Calculated properties

Q: What does GGA-PBEsol give for AlCsTe₂ (space group Ama2, orthorhombic)?
A: The ΔH_f is -0.8 eV atom⁻¹.

Task: estimate the PET-OMat-S (machine-learned potential) result for InPdRhY (space group F-43m, cubic).
Answer: ΔH_f -0.7 eV atom⁻¹

Q: What does optB88-vdW give for Hf4SbAs3Bi4 (space group I4mm)?
A: The ΔH_f is -0.1 eV atom⁻¹.

Q: What does r²SCAN give for PtRu (space group P-3m1, trigonal)?
A: The ΔH_f is 0.0 eV atom⁻¹.

Q: What does AM05 give for NiPt₃Hf₄Ge₄ (space group R3m, rhombohedral) (remark: doubtful: it includes the strain energy of another functional's geometry)?
A: The ΔH_f is -0.9 eV atom⁻¹.

Q: What does HSE give for Ga₃BN₂P₂ (space group P-4m2, tetragonal) (remark: doubtful: it includes the strain energy of another functional's geometry)?
A: The ΔH_f is -0.3 eV atom⁻¹.

Q: What does TM give for AlCuNi₂ (space group P4/mmm, tetragonal)?
A: The ΔH_f is -0.4 eV atom⁻¹.
Experiment gives AlCuNi2 (alloy, Pm-3m) a formation enthalpy of -155.6 kJ/mol (high-temperature direct reaction calorimetry).

Task: estimate the MS2 result for 2H-CuYO₂ (remark: doubtful: it includes the strain energy of another functional's geometry).
Answer: ΔH_f -2.4 eV atom⁻¹

Q: What does r²SCAN give for CdCu₂GeTe₂Se₂ (space group Fmm2, orthorhombic)?
A: The ΔH_f is -0.3 eV atom⁻¹.

Q: What does DFT-LDA give for RuV₂ (space group P-3m1, trigonal)?
A: The ΔH_f is -0.3 eV atom⁻¹.

Q: What does HSE give for Ag₃Ca₂ (space group Immm, orthorhombic) (remark: doubtful: it includes the strain energy of another functional's geometry)?
A: The ΔH_f is -0.3 eV atom⁻¹.

Q: What does GGA-PBEsol give for AlGa₃InN₅ (space group Imm2, orthorhombic)?
A: The ΔH_f is -0.6 eV atom⁻¹.

Q: What does GGA-PBEsol give for SrSbAs₂ (space group C2/m, monoclinic)?
A: The ΔH_f is -0.5 eV atom⁻¹.

Q: What does GGA-PBEsol give for BaMgAg2Ga (space group Imm2)?
A: The ΔH_f is -0.2 eV atom⁻¹.

Q: What does GAM give for ZnSrBaF₆ (space group Imm2, orthorhombic) (remark: doubtful: it includes the strain energy of another functional's geometry)?
A: The ΔH_f is -3.3 eV atom⁻¹.

Q: What does MS2 give for AgIrSc₂ (space group P4/mmm, tetragonal) (remark: doubtful: it includes the strain energy of another functional's geometry)?
A: The ΔH_f is -0.6 eV atom⁻¹.

Q: What does MS2 give for SnRbAs (space group P3m1, trigonal)?
A: The ΔH_f is -0.4 eV atom⁻¹.

Task: estimate the PET-MAD-S 1.6 (machine-learned potential) result for PbNa₂GeTe₃Se (space group Cm, monoclinic).
Answer: ΔH_f -0.7 eV atom⁻¹

Task: estimate the r²SCAN result for HgCd₂Mg₂Te₅ (space group Imm2, orthorhombic).
Answer: ΔH_f -0.7 eV atom⁻¹

Q: What does TM give for Li₂GeF₆ (lithium hexafluorogermanate) (space group P-31m, trigonal)?
A: The ΔH_f is -2.8 eV atom⁻¹.

Task: estimate the r²SCAN result for Ga₅N₄P (space group Imm2, orthorhombic).
Answer: ΔH_f -0.5 eV atom⁻¹

Task: estimate the SevenNet-l3i5 (machine-learned potential) result for YAcRb₂Se₄ (space group P2/m, monoclinic).
Answer: ΔH_f -1.8 eV atom⁻¹

Q: What does DFT-LDA give for AgZrMg (space group P4/nmm, tetragonal)?
A: The ΔH_f is -0.2 eV atom⁻¹.

Task: estimate the r²SCAN result for Nb₃TaCN₃ (space group P4mm, tetragonal).
Answer: ΔH_f -1.0 eV atom⁻¹

Task: estimate the MS2 result for MoTiW₂Se₈ (space group P3m1, trigonal) (remark: doubtful: it includes the strain energy of another functional's geometry).
Answer: ΔH_f -0.7 eV atom⁻¹

Task: estimate the r²SCAN result for PdPtLa₂ (space group Fm-3m, cubic).
Answer: ΔH_f -1.0 eV atom⁻¹

Q: What does HSE give for ZnAuZr₂ (space group Cmmm, orthorhombic)?
A: The ΔH_f is -0.3 eV atom⁻¹.

Task: estimate the r²SCAN+SOC result for Ta₂GeC (space group P6₃/mmc, hexagonal).
Answer: ΔH_f -0.6 eV atom⁻¹

Q: What does HSE give for SnHg₂SiP₄ (space group I-4, tetragonal)?
A: The ΔH_f is -0.1 eV atom⁻¹.

Q: What does DFT-LDA give for BiInTi₆ (space group P-6m2, hexagonal) (remark: doubtful: it includes the strain energy of another functional's geometry)?
A: The ΔH_f is -0.2 eV atom⁻¹.

Q: What does optPBE-vdW give for V₃Ta₂TiC₃ (space group P3m1, trigonal)?
A: The ΔH_f is -0.5 eV atom⁻¹.

Task: estimate the GGA-PBEsol result for VNb₅N₃ (space group Cm, monoclinic).
Answer: ΔH_f -1.0 eV atom⁻¹